DFT results

Y16Sc3Al5O36 [P1] by DFT-r2SCAN -> GH 61.40 GPa, polycrystalline Young's modulus (Hill) 159.2 GPa, highest zone-center phonon frequency of the computed cell 897.4 cm-1, E_mix (ref. Y4Al2O9 and Y4Sc2O9, both P21/c) 15.89 meV/atom, Poisson's ratio (Hill) 0.297, polycrystalline P-wave velocity 6.885 km s⁻¹
HgZnSe2 [Pna21], (100) surface, 14.3 Å film by DFT-HSE06 -> VBM depth below vacuum 6.03 eV
(10-10) rhombohedral Sc4RhAu2Ag surface [R-3m, rhombohedral], thickness t = 5.4 Å by DFT-HSE06 -> work function 3.40 eV
trigonal InBi4Se7 [P-3m1, trigonal] by HSE12s -> density of electronic states g(E) within roughly 0.4 eV on either side of the Fermi level 0.231 states/eV per atom
monoclinic Ru2O5 [C2/c, monoclinic], sulfur incorporated on the oxygen sublattice (site 2 of 3), 1 out of 20 by DFT-r2SCAN -> substitution energy 1.26 eV
trigonal Ba3YSb2O9 [P-3m1, trigonal], neutral oxygen vacancy defect (next to 2 Sb), supercell size: 30 atoms, reference: pure elements by DFT-HSE06 (remark: doubtful: it includes the strain energy of another functional's geometry) -> energy of formation 2.71 eV
tetragonal RuAl5 [I4/mcm, tetragonal] by DFT-r2SCAN -> density of electronic states g(E) within roughly 0.4 eV on either side of the Fermi level 0.423 states/eV per atom
orthorhombic MgPdAg4Au2 [Fmmm, orthorhombic] by vdW-DF-C09 -> density of electronic states g(E) within roughly 0.4 eV on either side of the Fermi level 0.324 states/eV per atom
orthorhombic HfPtZn [Cmcm, orthorhombic] by SG4 (remark: doubtful: it includes the strain energy of another functional's geometry) -> E_f -0.83 eV per atom
(001) orthorhombic V2TiO5 surface [Cmcm, orthorhombic], thickness t = 14.6 Å by HISS (remark: doubtful: this k-mesh is coarse for a metal) -> VBM depth below vacuum 5.70 eV
Sr4Hf3TiO12 [P-1], neutral Sr vacancy (8-fold site), 40-atom cell, from the pure elements by DFT-PBEsol (remark: doubtful) -> energy of formation 8.90 eV
1T-titanium diselenide, carbon incorporated on the selenium sublattice, 1 out of 18 by r2SCAN+D3(BJ) -> a-axis lattice constant 3.522 Å, cell parameter along the c axis 5.956 Å, ⟨d⟩ from the doped site to its 3 NNs 1.955 Å, volumetric strain based on volume per atom -2.365 %
γ-GaSe [R3m] by DFT (LDA) -> theoretical width of the largest electronic gap close to EF 0.749 eV, theoretical E_gap (HOMO-LUMO) 0.749 eV [lab value: band gap = 2.1 eV (Photoluminescence)]
tetragonal MoPt9Cu2 [P4/mmm, tetragonal], neutral molybdenum vacancy defect, supercell size: 48 atoms, reference: pure elements by SevenNet-0 (machine-learned potential) -> energy of formation 1.91 eV
MgHfFe4 [F-43m] by DFT-r2SCAN -> density of electronic states g(E) within roughly 0.4 eV on either side of the Fermi level 0.787 states/eV per atom, spin polarisation of the electronic states near the Fermi level -48.17 %, largest on-site spin moment 2.429 μ_B
tetragonal Rh3NiZn4 [P4/mmm, tetragonal], iridium incorporated on the rhodium sublattice (8-fold site), 1 out of 12 by TM (remark: doubtful: it includes the strain energy of another functional's geometry) -> substitution energy 0.52 eV
cubic Cu3AlTe4 [P-43m, cubic], cobalt incorporated on the aluminum sublattice, 1 out of 4 by DFT-r2SCAN -> a-axis lattice constant 5.822 Å, ⟨d⟩ from the doped site to its 10 NNs 2.778 Å, volumetric strain based on volume per atom -0.406 %
trigonal W3SnS7Se [P3m1, trigonal], neutral sulfur vacancy defect (site 3 of 7), supercell size: 36 atoms, reference: pure elements by rev-vdW-DF2 (remark: doubtful: it includes the strain energy of another functional's geometry) -> energy of formation -1.36 eV
tetragonal SrVCoP2 [I-4m2, tetragonal] by PBEsol+DMFT -> largest persistent d-electron local moment in the paramagnet 0.563 μ_B, largest instantaneous d-shell moment m_inst 1.939 μ_B, quasiparticle mass enhancement 1/Z 1.514
monoclinic potassium niobate (KNbO3) [Pm, monoclinic], hafnium incorporated on the potassium sublattice, 1 out of 6 by DD-r2SCANH (remark: doubtful) -> cell spin magnetic moment 0.000 μ_B, largest on-site spin moment 0.000 μ_B
tetragonal Fe2NiGa [P4/mmm, tetragonal], neutral gallium antisite on the iron site, supercell size: 32 atoms, reference: pure elements by DFT-r2SCAN (remark: doubtful: it includes the strain energy of another functional's geometry) -> energy of formation 0.32 eV
SiP2, sheet by N12 -> VBM depth below vacuum 5.60 eV
monoclinic Al2B4SbPAs4 [Cm, monoclinic] by PET-OMAD-S (machine-learned potential) -> GH 60.74 GPa, polycrystalline Young's modulus (Hill) 151.7 GPa, highest zone-center phonon frequency of the computed cell 652.4 cm-1, E_mix (ref. AlB2PAs2 and AlB2SbAs2, both Imm2) 21.37 meV/atom, Poisson's ratio (Hill) 0.248, hardness (Vickers, empirical estimate) 9.171 GPa
tetragonal Ga2Al4P3Sb3 [P-4m2, tetragonal], indium incorporated on the gallium sublattice, 12.5% In substitution by DFT-r2SCAN -> theoretical width of the largest electronic gap close to EF 0.703 eV, theoretical E_gap (HOMO-LUMO) 0.703 eV